formula; symmetry; system; functional; remark; result; experiment
beta-diniobium carbide; -; pressurized to 9 GPa; DFT-r2SCAN; -; electronic DOS in a window of about ±0.2 eV centered on the Fermi energy 0.392 states/eV per atom; -
InGaB4As6; Cm; -1% uniaxial strain along [001]; DFT-r2SCAN; -; "strain energy 1.114 meV per atom; uniaxial tensile stress (negative in compression) -2.054 GPa"; -
rhombohedral K3TaSeTe3; R3m; uniaxial strain ε = +1% along [0001]; DFT-PBEsol; -; CBM effective mass 0.93 m₀; -
tetragonal PdNi2Si2; I4/mmm; -; DFT-PBEsol; -; V/N 13 Å3/atom; -
orthorhombic CS2 (carbon disulfide); Pnma; -; DD-PBE0+SOC; -; calculated band gap Eg 4.9 eV; -
tetragonal Nb4Cd3; I4/mmm; -; PET-OMat-S (machine-learned potential); -; incompressibility 92 GPa; -
rhombohedral Ge4SnSTe4; R-3m; -; DFT-PBEsol; -; calculated band gap Eg 0.0 eV; -
IrAl2BiO8; Cmmm; on the lattice of IrIn2BiO8; DFT (LDA); -; total magnetic moment per atom 0.1 μB/atom; -
monoclinic Mo4Ru6CoNi; Cm; +1.5% axial strain along [001] at fixed cross-section; DFT-HSE06; -; calculated band gap Eg 0.0 eV; -
trigonal MgPbSnTe3; P3m1; uniaxial strain ε = -3% along [0001]; DFT-r2SCAN; -; V/N 31 Å3/atom; -
Zr4NiPd3Bi4; Fmm2; -; rev-vdW-DF2; -; formation enthalpy -0.4 eV atom⁻¹; -
cubic NbCoSi; F-43m; in the unit cell of MoCoSi; HSEsol; -; calculated band gap Eg 1.5 eV; -
tetragonal CsK2AsO4; I-42m; uniaxial strain ε = -0.5% along [110]; MACE-MPA-0 (machine-learned potential); -; V/N 21 Å3/atom; -
trigonal barium disilicide; P-3m1; ε_biax = -0.75% in the (11-20) plane; DFT-PBEsol; -; "electronic DOS in a window of about ±0.2 eV centered on the Fermi energy 0.370 states/eV per atom; average vF 5.932 10⁵ m/s; strain energy 1.032 meV per atom; mean in-plane stress σ∥ (positive = tensile) -0.844 GPa"; -
monoclinic HfSi4C4Sn; Cm; ε_biax = -3% in the (001) plane; GAM; -; "strain energy 22.52 meV per atom; mean in-plane stress σ∥ (positive = tensile) -8.943 GPa"; -
AuSb; P21/m; -; DFT-HSE06; -; V/N 22 Å3/atom; -
C; Fd-3m; -; DFT-r2SCAN; -; calculated band gap Eg 4.3 eV; band gap = 5.3 eV (diamond, 0 K)
tetragonal LiZnCdGaSe4; I-4; ε_biax = +2.25% in the (110) plane; GLLB-SC; -; CBM effective mass 0.17 m₀; -
NpSO5; -; two-dimensional (2D) nanosheet, in-plane strain: +2.4%, biaxial; DFT-r2SCAN; -; total magnetic moment per atom 0.1 μB/atom; -
rhombohedral Mg3SnZn3O7; R3m; -; DFT-r2SCAN; -; "density 4.724 g/cm3; avg. NN distance rNN 1.993 angstrom; lattice constant a 3.234 angstrom; unit cell dimension c 58.17 angstrom; average distance from the Sn site to its 4 nearest neighbors 2.302 angstrom"; -
CsMnBr3; P63/mmc; +1% biaxial strain in the (0001) plane; DFT-PBEsol; not the ground state; V/N 32 Å3/atom; unstrained CsMnBr3 (P63/mmc): volume = 32.76 Å³/atom (diffraction)
cubic WCo2; Fd-3m; ferromagnetic configuration; AM05; -; total magnetic moment per atom 0.0 μB/atom; -
tetragonal MnCoZrSi2; I-4m2; -; DFT-HSE06; -; "electronic DOS in a window of about ±0.2 eV centered on the Fermi energy 0.203 states/eV per atom; spin polarization near EF 41.00 %; max. atomic spin moment ms 3.392 μ_B"; -
orthorhombic W4IrPt3; Fmm2; uniaxial strain ε = -0.8% along [010]; PET-OMat-S (machine-learned potential); -; V/N 15 Å3/atom; -